Calculated properties

Crystal, Symmetry, Case, lab value, Theory, Remark, Result
CdZn3O4, P-4m2, -, "CdZn3O4 (alloy, P63mc): band gap = 2.46 eV (film, near-band-edge luminescence)", N12-SX, -, theoretical minimum vertical band gap 1.903 eV
AuCuIn2Se4, I-4, -, -, SCAN+rVV10, -, E_f -0.40 eV/atom
hexagonal Hf1 Zr2, P6/mmm, -1% biaxial strain in the (0001) plane, -, PBEsol, without LO-TO splitting, highest Γ-point phonon frequency 172 cm⁻¹
cubic Rh7 V1, Fm3̄m, -, -, r2SCAN, -, atomic volume 13.6 Å3/atom
monoclinic C4 Si2 Ti1 V1, Pm, -, -, r²SCAN+rVV10, -, E_f -0.13 eV/atom
Cd4HgSe5, R3m, -, -, vdW-DF3-opt1, -, E_f -0.47 eV/atom
Cs3KAu2P2, Pm, on the lattice of Cs3KAg2P2, -, DSH+SOC, -, theoretical electronic band gap 1.74 eV
tetragonal Bi3 Ga1 In2, I4̄m2, -, -, HSE06, doubtful: it includes the strain energy of another functional's geometry, E_f -0.05 eV/atom
cubic Al1 Au1 Zr1, F4̄3m, -, -, WC, -, electron band mass 0.31 m_e
Sr2Ag6Al3Ga, P-6m2, -, -, MACE-MPA-0 (machine-learned potential), -, atomic volume 21.5 Å3/atom
monoclinic Pb2 S1 Se2 Sn2 Te1, Cm, -, -, MACE-MPA-0 (machine-learned potential), -, Hill shear modulus 13.08 GPa; Hill Young's modulus EH 34.11 GPa; Γ-point frequency of the computational cell's topmost phonon branch 159.4 cm⁻¹; formation energy referenced to the C2/m phases of PbSnSeTe and PbSnSeS 4.677 meV per atom; VRH Poisson's ratio 0.304; vL (polycrystal) 2.626 km/s
orthorhombic copper antimony ditelluride, Pnma, -, -, vdW-DF2, -, theoretical minimum vertical band gap 0.549 eV
orthorhombic Ba2 K1 O5 Sb1, Immm, -, -, PBEsol, -, lowest zone-centre optic mode frequency (negative when imaginary) 37.51 cm⁻¹; average electronic part of the relative permittivity 3.876; static refractive index n(0) averaged over directions 1.969
orthorhombic Ba1 Bi1 S3, Imma, -, -, r2SCAN, -, calculated density 5.203 g/cm3; nearest-neighbor distance averaged over all atoms 2.767 Å; lattice constant a 7.282 Å; b-axis length 10.38 Å; unit-cell parameter c 7.470 Å; average of the 2 shortest interatomic distances from the S site 2.677 Å
KNaCdSnS4, I-4, -, -, LDA, -, E_f -0.91 eV/atom
MgPbSSe, R3m, -, -, PBEsol, -, lattice constant a 3.984 Å; unit-cell parameter c 19.99 Å; calculated density 6.210 g/cm3; nearest-neighbor distance averaged over all atoms 2.760 Å
rhombohedral Al1 W3 Zr2, R3̄m, -, -, SevenNet-0 (machine-learned potential), without LO-TO splitting, highest Γ-point phonon frequency 382 cm⁻¹
fluorite-type LuH2, Fm-3m, -, volume = 10.62 Å³/atom (diffraction), HSE06, -, atomic volume 10.6 Å3/atom
cubic Cd1 Cl3 Fr1, Pm3̄m, +2.25% shear strain between [110] and [001], -, DD-RSH-CAM, -, theoretical minimum vertical band gap 5.108 eV
tetragonal Au1 C2 Cs1, P4₂/mmc, -, -, PBEsol, -, stiffness matrix element C44 1.04 GPa
monoclinic Bi1 In1 Te3, P2₁/m, -, -, PBEsol, -, atomic volume 34.1 Å3/atom
tetragonal Br4 Fr5 H1, I4/m, -, -, PBEsol, -, electron band mass 0.57 m_e
orthorhombic Cu5 V1, Cmmm, -, -, PBEsol, not the ground state, incompressibility 161 GPa
rhombohedral Cd3 Se4 Zn1, R3m, -, -, AM05, -, atomic volume 27.1 Å3/atom
tetragonal strontium orthoplumbate, I4/mmm, -, -, SevenNet-l3i5 (machine-learned potential), without LO-TO splitting, highest Γ-point phonon frequency 551 cm⁻¹
tetragonal Al1 Cs2 F8 Ga1, I4/mmm, -, -, LDA, -, theoretical electronic band gap 5.95 eV
RbK2TeF, P4/mmm, -, -, SevenNet-0 (machine-learned potential), -, stiffness matrix element C44 8.51 GPa; VRH Poisson's ratio 0.301; vL (polycrystal) 3.357 km/s; polycrystalline transverse sound velocity 1.790 km/s; θD from elastic constants 189.2 K
triclinic Bi1 In1 O8 Ta2, P1̄, -1.6% biaxial strain in the (001) plane, -, RS-DDH+SOC, -, theoretical electronic band gap 4.62 eV
rhombohedral Au2 Pd2 Sb1 Sn1, R3m, -, -, SG4, -, E_f -0.14 eV/atom
In2Ga5As7, R3m, -, -, r2SCAN, -, calculated density 5.368 g/cm3; nearest-neighbor distance averaged over all atoms 2.482 Å; lattice constant a 4.095 Å; unit-cell parameter c 70.47 Å; average of the 4 shortest interatomic distances from the As site 2.512 Å
SnCoGe, F-43m, -, -, r2SCAN, -, incompressibility 119 GPa
SbBiTeSe2, Cm, -, "SbBiTeSe2 (alloy, R-3m): band gap = 0.16 eV (300 K, onset of infrared transmittance)", LDA, -, theoretical electronic band gap 0.50 eV